First-principles data

We ran DFT (PBEsol) on Ga2InN3 (I-4m2) and found that its volume is 13 Å³ per atom.
We ran MACE-MPA-0 (machine-learned potential) on VNb (Pm-3m) and found that its volume is 16 Å³ per atom.
When rock-salt TiN (Fm-3m) (-2% strain applied along the [111] axis) is calculated with SevenNet-l3i5 (machine-learned potential), the volume is 10 Å³ per atom. Experimentally, unstrained TiN (Fm-3m) has a volume of 9.49 Å³/atom (diffraction).
We ran DFT (PBEsol) on HfWN2 (P-6m2) and found that its volume is 11 Å³ per atom.
We ran DFT (PBEsol) on ordered Sn0.5Ge0.5Se2 (I-4) and found that its volume is 29 Å³ per atom.
We ran DFT (PBEsol) on Sc2CuAu (P4/mmm) and found that its volume is 18 Å³ per atom.
When ordered Ga0.5Al0.5Sb (P-4m2) is calculated with PET-OMat-S (machine-learned potential), the volume is 30 Å³ per atom.
We ran DFT (LDA) on B2 IrAl (Pm-3m) and found that its volume is 13 Å³ per atom.
We ran PET-OMAD-S (machine-learned potential) on TaCu2Ga (Fm-3m) and found that its volume is 14 Å³ per atom.
When NbO (Pm-3m) is calculated with PET-OMat-S (machine-learned potential), the volume is 13 Å³ per atom. In experiments on NbO (Pm-3m), the volume is 12.44 Å³/atom (diffraction).
When SnSi3 (P3m1) is calculated with DFT (r2SCAN), the volume is 23 Å³ per atom.
When zinc-blende AlAs (F-43m) is calculated with DFT (LDA), the volume is 22 Å³ per atom. Experimentally, AlAs (F-43m) has a volume of 22.67 Å³/atom (diffraction).